According to HISS, tetragonal SrHfPt2 [P4/mmm] has a V/N of 21.5 Å³ per atom.

In the lab, OsO2 (P42/mnm) shows a volume of 10.75 Å³/atom (diffraction). According to r²SCAN, tetragonal OsO2 [P42/mnm] has a V/N of 10.6 Å³ per atom.